Simulation summary

According to r²SCAN, ZnSnS₂ (P4̄m2) has a calculated bandgap energy of 0.24 eV.

At the GGA-PBE level, NiCoF₄ (Cmmm) shows a volume of 11.8 Å3/atom.

At the r²SCAN level, TiZrHfO₆ (Imm2) shows a formation energy from the elements of -3.53 eV atom⁻¹.

According to GGA-PBEsol, elpasolite CLLC (Fm3̄m) (+1.5% shear strain between [001] and [110]) has a strain energy of 0.212 meV/atom and a τ_shear of 0.153 GPa.

According to r²SCANh+D4, hexagonal La2O3 (P-3m1) (+3% biaxial strain in the (0001) plane, other dimensions held) has a calculated Eg^dir of 5.198 eV. Measurements on La2O3 (C-form, Ia-3) find an optical gap of 5.6 eV (film, onset of strong absorption, UV absorption edge).

At the GGA-PBE level, NiCoSi₄ (R3̄m) shows a volume of 13.0 Å3/atom.

According to GGA-PBEsol, Cd₆S₃SeTe₂ (P3m1) (+1% biaxial strain in the (11-20) plane) has a calculated bandgap energy of 0.00 eV.

According to GFN1-xTB (tight binding), rock-salt InP (Fm-3m) has an arithmetic mean of the Voigt and Reuss shear moduli of 50.69 GPa, a Young's modulus (Voigt–Reuss–Hill average) of 130.1 GPa, an energy difference ΔE with respect to the zincblende phase of -5.46 meV/atom, an isotropic Poisson ratio (VRH) of 0.283, a vL (polycrystal) of 5.273 km/s and an isotropic aggregate VS of 2.899 km/s. In the lab, InP (F-43m) shows a shear modulus of 34.3 GPa (isotropic average of measured elastic constants), a Young's modulus of 89 GPa, a Poisson's ratio of 0.292 (isotropic average of measured elastic constants) and a longitudinal speed of sound of 5.13 km/s. In the lab, InP (zincblende, F-43m) shows a transverse speed of sound of 3.103 km/s (300 K, one of two shear modes).

At the GGA-PBEsol level, CSi₃ (P3m1) (-1.2% uniaxial strain along [0001]) shows a volume of 14.4 Å3/atom.

According to optB88-vdW, NiCo2S4 (Fd-3m) has a density of states N(E) averaged over approximately EF ± 0.4 eV of 0.525 states/eV per atom.

At the PET-OMat-S (machine-learned potential) level, GaBAsSb (Pmm2) shows a bulk modulus B0 of 73 GPa.

At the MS2 level, ordered AlP₀.₅Sb₀.₅ (P3m1) (-0.5% uniaxial strain along [11-20]) shows a conduction-band effective mass of 0.19 m_e.

At the HSE06@PBE level, BiKTe₂ (R3̄m) (+0.8% biaxial strain in the (0001) plane) shows a calculated bandgap energy of 1.49 eV.

According to MACE-MPA-0+D3(BJ) (machine-learned potential), alpha-silicon nitride (+1% uniaxial strain along [1-100]) has a strain energy of 1.112 meV/atom and an applied uniaxial stress (σ > 0 for tension) of 3.413 GPa.

According to r²SCAN, ScBP2 (P-3m1) (-1.5% uniaxial strain along [0001]) has a calculated bandgap energy of 0.00 eV.

At the HSE06@PBE level, wurtzite magnesium oxide (P6₃mc) (+1% biaxial strain in the (10-10) plane) shows a calculated Eg^dir of 4.964 eV. Experiment gives unstrained MgO (rock-salt, Fm-3m) a band gap of 7.8 eV (approximate).